Calculated properties

| Formula | Symmetry | System | Theory | Remark | Result | experiment |
|---|---|---|---|---|---|---|
| Fe$_{3}$InSn$_{2}$ | P6/mmm | - | PBEsol+SOC | not the ground state | mean density of states in a window of roughly ±0.2 eV centred on E$_{F}$ 0.591 states/eV per atom; maximum local spin moment 1.799 μB; largest orbital moment magnitude on any atom 0.068 μB | - |
| InCu<sub>2</sub>BTe<sub>2</sub>Se<sub>2</sub> | P1 | - | HSE06 | - | average Te nearest-neighbor distance 2.296 Å | - |
| In$_{4}$Te$_{3}$ | R-3m | - | PET-MAD-S 1.6 (machine-learned potential) | - | formation energy per atom -0.4 eV/atom | In4Te3 (Pnnm): formation enthalpy -235.5 kJ/mol (powder, 298.15 K, bomb calorimetry of the reaction with Te to InTe) |
| O | P4$_{2}$/mnm | at 4.5 GPa | r2SCAN+D3(BJ) | without LO-TO splitting | maximum zone-center phonon frequency (no LO-TO splitting) 1637 1/cm | - |
| LiCuGa$_{2}$Se$_{2}$S$_{2}$ | C2 | - | HSE06 | - | highest Gamma-point phonon wavenumber of the calculated cell 383.9 1/cm; LiCuGa$_{2}$Se$_{4}$–LiCuGa$_{2}$S$_{4}$ mixing energy (I-4 endmembers as reference) 6.162 meV per atom | - |
| TiTaCN | R-3m | - | PET-OMAD-S (machine-learned potential) | - | formation energy per atom -1.2 eV/atom | - |
| TaRh2Ni | P4/mmm | - | PET-OMat-S (machine-learned potential) | - | wavenumber of the lowest-lying optical phonon at the Brillouin zone centre (negative if imaginary) 122.3 1/cm | - |
| AgIn$_{2}$BiS$_{2}$ | I-4m2 | - | r²SCAN | - | atomic volume 29 Å³/atom | - |
| ordered K$_{0.5}$Na$_{0.5}$ZnP | P4mm | - | r²SCAN | doubtful | static relative permittivity 15 | - |
| Hf$_{2}$ZrSSe$_{5}$ | P3m1 | - | r2SCAN+D3(BJ) | - | mass per unit volume 6.503 g/cm^3; average nearest-neighbour interatomic distance 2.646 Å; lattice constant a 3.741 Å; lattice constant c 18.43 Å; mean bond length between the Zr site and its 6 nearest neighbours 2.680 Å | - |
| Si$_{2}$Al | P4/mmm | same cell size and shape as Ga$_{2}$Al | PBEsol | doubtful | average electron speed at the Fermi level 10.90 10⁵ m/s | - |
| GaAl$_{2}$As$_{2}$Sb | Pm | - | MACE-MPA-0 (machine-learned potential) | - | G$_{Hill}$ 29.82 GPa; VRH-averaged elastic modulus E 77.47 GPa; Hill-averaged Poisson ratio 0.299; H$_{V}$ (empirical estimate) 4.503 GPa; longitudinal acoustic velocity (polycrystalline average) 4.899 km/s; polycrystalline transverse sound velocity 2.623 km/s | - |
| SiSSe | Cmmm | at 8 GPa | r2SCAN+D3(BJ) | doubtful | κ$_{l}$,avg (300 K) 13.58 W/m-K; average lattice thermal conductivity of the isotopically pure crystal at 300 K 14.44 W/m-K | - |
| Ag$_{2}$In$_{4}$Ni$_{2}$BiSb$_{3}$ | C2 | - | HSE06 | - | atomic volume 22 Å³/atom | - |
| Mo$_{2}$IrCuAl$_{2}$ | F222 | - | PBEsol | - | mass per unit volume 9.461 g/cm^3; average nearest-neighbour interatomic distance 2.468 Å; lattice constant a 4.904 Å; b 7.795 Å; lattice constant c 9.213 Å; first-shell ⟨d⟩ at the Mo site 2.450 Å | - |
| YInSe$_{2}$ | R3m | - | PBEsol | - | compression modulus 41 GPa | - |
| SiO2 | Cc | +1.6% biaxial strain in the (010) plane | MACE-MPA-0 (machine-learned potential) | - | atomic volume 16 Å³/atom | unstrained SiO2 (Cc): volume 14.74 Å³/atom (diffraction) |
| TaWMo4 | Cmmm | -2% biaxial strain in the (010) plane | EAM (force field) | - | wavenumber of the lowest-lying optical phonon at the Brillouin zone centre (negative if imaginary) 134.6 1/cm | - |
| RbAuF6 | R-3 | - | r2SCAN+D3(BJ)-ATM | - | atomic volume 16 Å³/atom | - |
| MgScNi | I4mm | - | HSE06 | - | wavenumber of the lowest-lying optical phonon at the Brillouin zone centre (negative if imaginary) 178.1 1/cm | - |
| Al$_{5}$Bi$_{3}$Se$_{3}$ | Pmm2 | - | PBEsol | - | compression modulus 30 GPa | - |
| SrCaAg2 | Amm2 | - | SCAN | - | calculated E$_{g}$ 0.0 eV | - |
| SiBr$_{3}$ | R-3 | at 1 GPa | rVV10 | - | atomic volume 30 Å³/atom | SiBr3 (C2/m) at ambient pressure: volume 33.76 Å³/atom (173 K, diffraction) |
| SrNiAuGa | R3m | - | PBEsol | - | atomic volume 21 Å³/atom | - |